Zn4TaNbO9 [P3c1, trigonal]
functional: HSE06
theoretical Eg^dir: 4.540 eV

Pb2HfZrO6 [P4/mmm, tetragonal]
functional: GW (G0W0 from r2SCAN)
theoretical Eg^dir: 2.961 eV

PbZn7S7Se [P3m1, trigonal]
functional: B3PW91
theoretical Eg^dir: 2.155 eV
median photon energy of the optical transitions: 7.097 eV

C30H12O4 [P-1, triclinic]
functional: mBEEF
theoretical Eg^dir: 1.565 eV
experiment: C30H12O4 (P-1): optical gap = 2.2 eV (film, UV-vis absorption onset)